Computed values

When TlGe₃SbTe₅ (No. 160) is calculated with HSE06, the calculated direct band gap is 0.74 eV.

We ran HSE06 on Hf₂(CN₂)N₂ (No. 164) and found that its calculated direct band gap is 3.87 eV and its calculated E_g^SOC is 3.54 eV.

When ZrPtSn (No. 216) is calculated with HSE06, the calculated direct band gap is 2.17 eV and the calculated E_g^SOC is 1.19 eV.

When sodium metaphosphate (No. 14) is calculated with HSE06, the calculated direct band gap is 7.27 eV.

We ran HSE06 on witherite (barium carbonate) (No. 62) and found that its calculated direct band gap is 6.28 eV, its mass density is 4.25 g/cm³ and its formation energy with respect to competing phases is -400 meV per atom. In experiments on it, the density is 4.29 g/cm³ (witherite, specific gravity).

We ran r2SCANh on SrSc₂(SeO₃)₄ (No. 2) and found that its calculated direct band gap is 5.41 eV, its mass density is 3.97 g/cm³ and its formation energy with respect to competing phases is 3 meV per atom.

When Ga₂AlAs₃ (No. 119) is calculated with HSE06, the calculated direct band gap is 1.75 eV.

When chalcopyrite BeGeP₂ is calculated with HSE06, the calculated direct band gap is 1.90 eV, the calculated E_g^SOC is 1.56 eV, the mass density is 3.43 g/cm³ and the formation energy with respect to competing phases is -39 meV per atom.

When bismuth disulfide (No. 12) is calculated with HSE06, the calculated direct band gap is 1.91 eV.

We ran HSE06 on Pb₅V₃O₁₂ (No. 176) and found that its calculated direct band gap is 1.34 eV.

We ran HSE06 on K₂As₂P (No. 69) and found that its calculated direct band gap is 1.00 eV and its calculated E_g^SOC is 0.98 eV.

When YGaO₃ (No. 148) is calculated with r²SCAN, the calculated direct band gap is 5.07 eV.

When TlCuTiS₃ (No. 36) is calculated with HSE06, the calculated direct band gap is 1.32 eV.

We ran HSEsol on Ca₂Cd₂TeSe₃ (No. 5) and found that its calculated direct band gap is 2.66 eV, its calculated E_g^SOC is 2.52 eV, its mass density is 4.25 g/cm³ and its formation energy with respect to competing phases is 208 meV per atom.

We ran HSE06 on antiperovskite Mg₃SbN and found that its calculated direct band gap is 1.56 eV, its calculated E_g^SOC is 1.26 eV, its mass density is 4.24 g/cm³ and its formation energy with respect to competing phases is -50 meV per atom. Experimentally, Mg3SbN (Pm-3m) has a smallest direct gap of 1.3 eV (film, 295 K, optical absorption onset).

We ran HSE06 on ZnIn₂TeSe₃ (No. 10) and found that its calculated direct band gap is 1.48 eV.

We ran r2SCAN+rVV10 on N₂S₃O (No. 19) and found that its calculated direct band gap is 1.97 eV.

We ran B3LYP on LiSrN (No. 131) and found that its calculated direct band gap is 2.24 eV, its calculated E_g^SOC is 1.66 eV, its mass density is 3.30 g/cm³ and its formation energy with respect to competing phases is -28 meV per atom.

When Hg₃V₂O₈ (No. 64) is calculated with HSE06, the calculated direct band gap is 3.43 eV, the mass density is 6.65 g/cm³ and the formation energy with respect to competing phases is 1 meV per atom.

When BaGeS₃ (No. 14) is calculated with HSE06, the calculated direct band gap is 3.68 eV.

We ran HSE06 on strontium lutetium oxide (No. 62) and found that its calculated direct band gap is 5.30 eV.

When Ba₂SrThTe₇ (No. 44) is calculated with HSE06, the calculated direct band gap is 0.51 eV.

When chromium metaphosphate (No. 9) is calculated with r2SCAN+U, the calculated direct band gap is 3.64 eV.

When LiRhS₂ (No. 166) is calculated with HSE06, the calculated direct band gap is 2.23 eV.